Calculated properties

We ran SevenNet-0+D3(BJ) (machine-learned potential) on In4Sb3Bi (P-4m2) and found that its G_Hill is 10.97 GPa, its VRH-averaged elastic modulus E is 30.19 GPa, its elastic constant C11 is 56.22 GPa, its elastic constant C12 is 29.91 GPa, its elastic constant C13 is 35.43 GPa and its elastic constant C33 is 52.42 GPa.
When Ga4Al2N5As (P3m1) is calculated with SevenNet-0 (machine-learned potential), the G_Hill is 42.42 GPa, the VRH-averaged elastic modulus E is 112.8 GPa, the elastic constant C11 is 224.2 GPa, the elastic constant C12 is 100.7 GPa, the elastic constant C13 is 53.82 GPa and the elastic constant C33 is 156.2 GPa.
We ran MACE-MPA-0 (machine-learned potential) on Ir3NiSi8 (Pmmm) and found that its G_Hill is 34.91 GPa, its VRH-averaged elastic modulus E is 98.30 GPa, its Poisson's ratio from the Hill-averaged bulk and shear moduli is 0.408, its polycrystalline P-wave velocity is 5.337 km s⁻¹, its vt (polycrystal) is 2.104 km s⁻¹ and its ΘD (elastic) is 287.3 K.
When ScNiP (F-43m) is calculated with r²SCAN, the G_Hill is 76.46 GPa, the VRH-averaged elastic modulus E is 191.6 GPa, the elastic constant C11 is 229.1 GPa, the elastic constant C12 is 79.36 GPa and the elastic constant C44 is 77.54 GPa.
When PbMgSSe (P4/mmm) is calculated with PBEsol, the G_Hill is 34.73 GPa, the VRH-averaged elastic modulus E is 87.48 GPa, the elastic constant C11 is 110.0 GPa, the elastic constant C12 is 57.53 GPa, the elastic constant C13 is 18.71 GPa and the elastic constant C33 is 136.0 GPa.
We ran MACE-MPA-0 (machine-learned potential) on PbNbAsO6 (P312, trigonal) and found that its G_Hill is 38.33 GPa, its VRH-averaged elastic modulus E is 101.2 GPa, its elastic constant C11 is 200.2 GPa, its elastic constant C12 is 105.1 GPa, its elastic constant C13 is 48.01 GPa and its elastic constant C33 is 109.1 GPa.
We ran MACE-MPA-0 (machine-learned potential) on ordered InGa0.5Al0.5O3 (P-6m2, hexagonal) and found that its G_Hill is 77.39 GPa, its VRH-averaged elastic modulus E is 201.2 GPa, its elastic constant C11 is 255.0 GPa, its elastic constant C12 is 135.3 GPa, its elastic constant C13 is 114.9 GPa and its elastic constant C33 is 269.1 GPa.
We ran PBEsol+D3 on CsGeI3 (R3m) (remark: doubtful: this method may have relaxed the cell to another structure than the given one) and found that its G_Hill is 14.49 GPa, its VRH-averaged elastic modulus E is 36.26 GPa, its elastic constant C11 is 43.97 GPa, its elastic constant C12 is 13.74 GPa and its elastic constant C13 is 16.77 GPa.
When WZ InP is calculated with MACE-MPA-0+D3(BJ) (machine-learned potential), the G_Hill is 27.95 GPa, the VRH-averaged elastic modulus E is 73.80 GPa, the elastic constant C11 is 109.0 GPa, the elastic constant C12 is 59.97 GPa, the elastic constant C13 is 39.42 GPa and the elastic constant C33 is 119.7 GPa. As measured, InP (F-43m) has a shear modulus of 34.3 GPa (isotropic average of measured elastic constants) and a Young's modulus of 89 GPa.
We ran Stillinger-Weber (force field) on ordered Hg0.5Cd0.5S0.5Te0.5 (P3m1, trigonal) and found that its G_Hill is 21.06 GPa, its VRH-averaged elastic modulus E is 55.11 GPa, its elastic constant C11 is 70.66 GPa, its elastic constant C12 is 31.50 GPa, its elastic constant C13 is 34.75 GPa and its elastic constant C33 is 91.52 GPa.
We ran MACE-MPA-0 (machine-learned potential) on Ti3PtSi4 (Pm, monoclinic) and found that its G_Hill is 44.93 GPa, its VRH-averaged elastic modulus E is 121.0 GPa, its Poisson's ratio from the Hill-averaged bulk and shear moduli is 0.346, its polycrystalline P-wave velocity is 5.464 km s⁻¹, its vt (polycrystal) is 2.650 km s⁻¹ and its ΘD (elastic) is 362.5 K.
We ran PBE on InN (F-43m) and found that its G_Hill is 50.35 GPa, its VRH-averaged elastic modulus E is 131.7 GPa, its elastic constant C11 is 151.4 GPa, its elastic constant C12 is 95.30 GPa, its elastic constant C44 is 74.50 GPa and its Poisson's ratio from the Hill-averaged bulk and shear moduli is 0.307.
We ran EAM (force field) on Fe2CoNi2 (I4mm) and found that its G_Hill is 53.80 GPa, its VRH-averaged elastic modulus E is 144.0 GPa, its elastic constant C11 is 254.9 GPa, its elastic constant C12 is 56.73 GPa, its elastic constant C13 is 138.8 GPa and its elastic constant C33 is 159.2 GPa.
We ran PBEsol on AgPt7 (Fm-3m, cubic) and found that its G_Hill is 81.85 GPa, its VRH-averaged elastic modulus E is 222.8 GPa, its elastic constant C11 is 345.6 GPa, its elastic constant C12 is 228.8 GPa and its elastic constant C44 is 102.6 GPa.
We ran PBE on ordered Sn0.1Si0.9 (I-4m2, tetragonal) (in the unit cell of GeSi9) and found that its G_Hill is 55.88 GPa, its VRH-averaged elastic modulus E is 141.2 GPa, its elastic constant C11 is 181.2 GPa, its elastic constant C12 is 46.33 GPa and its elastic constant C13 is 71.28 GPa.
We ran SevenNet-0+D3(BJ) (machine-learned potential) on HfTi2SiO8 (C2/m, monoclinic) and found that its G_Hill is 107.8 GPa, its VRH-averaged elastic modulus E is 277.4 GPa, its Poisson's ratio from the Hill-averaged bulk and shear moduli is 0.287, its polycrystalline P-wave velocity is 7.880 km s⁻¹, its vt (polycrystal) is 4.307 km s⁻¹ and its ΘD (elastic) is 658.3 K.
We ran SevenNet-0 (machine-learned potential) on Fe2CoPd (P-6m2) and found that its G_Hill is 34.48 GPa, its VRH-averaged elastic modulus E is 97.32 GPa, its elastic constant C11 is 203.6 GPa, its elastic constant C12 is 171.8 GPa, its elastic constant C13 is 132.1 GPa and its elastic constant C33 is 409.6 GPa.
When CaCuSi (P-62m) is calculated with SevenNet-0 (machine-learned potential), the G_Hill is 29.21 GPa, the VRH-averaged elastic modulus E is 77.59 GPa, the elastic constant C11 is 103.5 GPa, the elastic constant C12 is 52.97 GPa, the elastic constant C13 is 63.16 GPa and the elastic constant C33 is 114.5 GPa.
When face-centered cubic Pd is calculated with MEAM (force field), the G_Hill is 49.76 GPa, the VRH-averaged elastic modulus E is 137.6 GPa, the elastic constant C11 is 234.7 GPa, the elastic constant C12 is 176.8 GPa and the elastic constant C44 is 71.52 GPa. When it is measured, the shear modulus is 48.3 GPa, the Young's modulus is 117 GPa (fcc), the C11 is 227 GPa (fcc, 300 K), the C12 is 176.04 GPa (single crystal, 300 K) and the C44 is 71.7 GPa (fcc, 298 K).
We ran SevenNet-0 (machine-learned potential) on Sr2NF (R-3m, rhombohedral) and found that its G_Hill is 26.33 GPa, its VRH-averaged elastic modulus E is 68.26 GPa, its elastic constant C11 is 100.9 GPa, its elastic constant C12 is 40.12 GPa, its elastic constant C13 is 32.65 GPa and its elastic constant C33 is 90.68 GPa.
We ran CHGNet 0.3.0+D3(BJ) (machine-learned potential) on Li2TaAsO6 (R3, rhombohedral) and found that its G_Hill is 35.57 GPa, its VRH-averaged elastic modulus E is 93.60 GPa, its elastic constant C11 is 207.4 GPa, its elastic constant C12 is 102.8 GPa, its elastic constant C13 is 29.32 GPa and its elastic constant C33 is 102.9 GPa.
We ran PET-OMat-S (machine-learned potential) on Pt4Ni2Ge3 (Amm2, orthorhombic) and found that its G_Hill is 26.02 GPa and its VRH-averaged elastic modulus E is 74.24 GPa.
When Li2AgCl3 (Immm, orthorhombic) is calculated with MACE-MPA-0+D3(BJ) (machine-learned potential), the G_Hill is 17.60 GPa, the VRH-averaged elastic modulus E is 46.31 GPa, the Poisson's ratio from the Hill-averaged bulk and shear moduli is 0.316, the polycrystalline P-wave velocity is 4.336 km s⁻¹, the vt (polycrystal) is 2.251 km s⁻¹ and the ΘD (elastic) is 285.3 K.
We ran EAM (force field) on NiPt (Pm-3m, cubic) (at 1.5 GPa) and found that its G_Hill is 41.40 GPa, its VRH-averaged elastic modulus E is 116.8 GPa, its elastic constant C11 is 229.4 GPa, its elastic constant C12 is 210.5 GPa, its elastic constant C44 is 97.44 GPa and its Poisson's ratio from the Hill-averaged bulk and shear moduli is 0.410.